DFT results

D022 VNi3, at 3 GPa by DFT (LDA) => V/N 10 Å³/atom [expt.: VNi3 (I4/mmm) at ambient pressure: volume = 11.14 Å³/atom (diffraction)]
Cd1 Se1 Te1 Zn1 (Pmm2, #25), -2.4% biaxial strain in the (100) plane by Stillinger-Weber (force field) => energy relative to the unstrained structure 9.342 meV/atom, half-trace of the in-plane stress tensor (compression negative) -2.291 GPa
Mn2 O1 Se1 (R-3m, #166), at 15 GPa by DFT-PBEsol => average DOS within approximately ±0.2 eV of the Fermi level 0.526 states/eV per atom, average Fermi velocity 3.416 10⁵ m/s, spin polarization near EF -28.49 %, largest local magnetic moment (spin contribution) 3.153 Bohr magnetons
O6 Pb2 Sn1 Ti1 (Fm-3m, #225) by DFT (r2SCAN) (remark: doubtful: it includes the strain energy of another functional's geometry) => total energy with respect to the P4mm structure 23.13 meV/atom